Calculated properties

Pt4S3Se5 (space group P3m1), +3% biaxial strain in the (0001) plane by r²SCAN+D3(BJ) → lattice constant a 3.771 Å, lattice constant c 19.41 Å, density 8.831 g/cm³, mean distance to the nearest neighbour 2.486 Å, shortest distance from S to its first shell of neighbours 2.455 Å, longest distance from S to its first shell of neighbours 2.457 Å
CoAgTe4 (space group P2/m), at 1 GPa by r2SCAN → lattice constant a 5.219 Å, lattice constant b 3.953 Å, lattice constant c 7.332 Å, density 7.438 g/cm³, mean distance to the nearest neighbour 2.594 Å
Si2GeSn (space group Cm) by r2SCAN → lattice constant a 14.73 Å, lattice constant b 4.081 Å, lattice constant c 6.700 Å, density 4.108 g/cm³, mean distance to the nearest neighbour 2.445 Å, β of the conventional cell 96.30 °
cubic BeZn3S4 (space group P-43m) by r2SCAN → lattice constant a 5.259 Å, density 3.806 g/cm³, mean distance to the nearest neighbour 2.213 Å, mean distance from Zn to its 4 nearest neighbours 2.324 Å
perovskite lanthanum scandium oxide, +2.4% [010] uniaxial strain by r2SCAN → lattice constant a 5.760 Å, lattice constant b 8.291 Å, lattice constant c 5.640 Å, density 5.718 g/cm³, mean distance to the nearest neighbour 2.161 Å, shortest distance from Sc to its first shell of neighbours 2.089 Å [experiment: LaScO3 (Pnma): a = 5.794, b = 8.095, c = 5.678 Å (295 K, on the paper's own axes); unstrained LaScO3 (perovskite, Pnma): density = 5.786 g/cm³ (from unit-cell volume)]
2H-molybdenum(IV) telluride, +2% [0001] uniaxial strain by r²SCAN+rVV10 → lattice constant a 3.538 Å, lattice constant c 14.46 Å, density 7.442 g/cm³, mean distance to the nearest neighbour 2.722 Å, shortest distance from Te to its first shell of neighbours 2.722 Å, longest distance from Te to its first shell of neighbours 2.722 Å [experiment: unstrained MoTe2 (2H (α), P63/mmc): density = 7.8 g/cm³; unstrained MoTe2 (P63/mmc): a = 3.52, c = 13.91 Å (single crystal, 100 K, single-crystal X-ray diffraction)]
hexagonal KSrCO3F (space group P-6m2), (0001) biaxial strain, ε = -2% by r2SCAN → lattice constant a 5.147 Å, lattice constant c 4.750 Å, density 3.135 g/cm³, mean distance to the nearest neighbour 1.833 Å, shortest distance from K to its first shell of neighbours 2.909 Å, longest distance from K to its first shell of neighbours 2.972 Å [experiment: unstrained KSrCO3F (P-6m2): a = 5.26, c = 4.696 Å]
monoclinic NaY2AgSe4 (space group P2/m) by r2SCAN → lattice constant a 7.144 Å, lattice constant b 4.132 Å, lattice constant c 7.148 Å, density 5.226 g/cm³, mean distance to the nearest neighbour 2.888 Å, β of the conventional cell 109.8 °
trigonal RbAu3Te2 (space group P-3m1) by HSE06 (remark: doubtful: two programs disagree under PBEsol) → lattice constant a 6.404 Å, lattice constant c 6.127 Å
monoclinic Pb2CdSnSe4 (space group P2/m) by r2SCAN → lattice constant a 7.350 Å, lattice constant b 4.250 Å, lattice constant c 7.394 Å, density 7.331 g/cm³, mean distance to the nearest neighbour 2.959 Å, β of the conventional cell 109.5 °
tetragonal BaPt2Zn2 (space group I4/mmm), under 1 GPa pressure by r2SCAN → lattice constant a 4.345 Å, lattice constant c 10.95 Å, density 10.58 g/cm³, mean distance to the nearest neighbour 2.731 Å, shortest distance from Pt to its first shell of neighbours 2.575 Å, longest distance from Pt to its first shell of neighbours 2.710 Å
tetragonal Sc4PdAg3 (space group P4/mmm) by r2SCAN → lattice constant a 3.381 Å, lattice constant c 13.57 Å, density 6.525 g/cm³, mean distance to the nearest neighbour 2.916 Å
Ru2AgCu3 (space group Amm2) by r2SCAN → lattice constant a 4.455 Å, lattice constant b 2.515 Å, lattice constant c 14.34 Å, density 10.35 g/cm³, mean distance to the nearest neighbour 2.515 Å, shortest distance from Ru to its first shell of neighbours 2.515 Å
monoclinic SiO2 (silicon(IV) oxide) (space group C2), (010) biaxial strain, ε = -2.4% by HSE06 → lattice constant a 4.980 Å, lattice constant b 8.744 Å, lattice constant c 8.164 Å, density 2.246 g/cm³, mean distance to the nearest neighbour 1.606 Å, shortest distance from Si to its first shell of neighbours 1.602 Å [experiment: unstrained SiO2 (hexagonal quartz-like): density = 2.65 g/cm³]
cubic Sr4In6O12Te (space group I-43m) by r2SCAN → lattice constant a 10.24 Å, density 4.199 g/cm³, mean distance to the nearest neighbour 2.162 Å, mean distance from Sr to its 3 nearest neighbours 2.399 Å
monoclinic Ge2STe3 (space group Cm), (001) biaxial strain, ε = -0.8% by r²SCAN+D3(BJ) → lattice constant a 11.48 Å, lattice constant b 6.341 Å, lattice constant c 6.652 Å, density 4.673 g/cm³, mean distance to the nearest neighbour 2.421 Å, shortest distance from Ge to its first shell of neighbours 2.254 Å
cubic BaSrAgBi (space group F-43m), under 6 GPa pressure by r2SCAN → lattice constant a 7.859 Å, density 7.415 g/cm³, mean distance to the nearest neighbour 3.403 Å, shortest distance from Ba to its first shell of neighbours 3.403 Å, longest distance from Ba to its first shell of neighbours 3.403 Å, change in volume -13.07 %
trigonal Ba3OS2 (space group P-3m1) by HSE06 → lattice constant a 4.300 Å, lattice constant c 10.66 Å, density 4.787 g/cm³, mean distance to the nearest neighbour 3.016 Å
orthorhombic CaHOF (space group Pmn21) by r2SCAN → lattice constant a 3.533 Å, lattice constant b 5.582 Å, lattice constant c 4.923 Å, density 2.603 g/cm³, mean distance to the nearest neighbour 1.531 Å, mean distance from Ca to its 6 nearest neighbours 2.324 Å
tetragonal In4AlP5 (space group I-4) by r2SCAN → lattice constant a 9.191 Å, lattice constant c 5.818 Å, density 4.332 g/cm³, mean distance to the nearest neighbour 2.462 Å
CsRbTeF6 (space group P3), -0.5% biaxial strain in the (0001) plane by r2SCAN → lattice constant a 6.623 Å, lattice constant c 4.429 Å, density 4.539 g/cm³, mean distance to the nearest neighbour 2.245 Å, shortest distance from Te to its first shell of neighbours 1.975 Å, longest distance from Te to its first shell of neighbours 2.155 Å
rhombohedral MgCd2Zn2O5 (space group R3m), (10-10) biaxial strain, ε = +1% by HSE06 → lattice constant a 3.327 Å, lattice constant c 42.33 Å, density 5.587 g/cm³, mean distance to the nearest neighbour 2.013 Å, shortest distance from Cd to its first shell of neighbours 2.156 Å, longest distance from Cd to its first shell of neighbours 2.203 Å
Zr3S4Se2 (space group P3m1) by r²SCAN+rVV10 → lattice constant a 3.712 Å, lattice constant c 17.92 Å, density 4.348 g/cm³, mean distance to the nearest neighbour 2.593 Å
GeGaSbSe (space group P3m1) by r²SCAN+D3(BJ) → lattice constant a 3.955 Å, lattice constant c 8.047 Å, density 5.226 g/cm³, mean distance to the nearest neighbour 2.488 Å, mean distance from Se to its 3 nearest neighbours 2.510 Å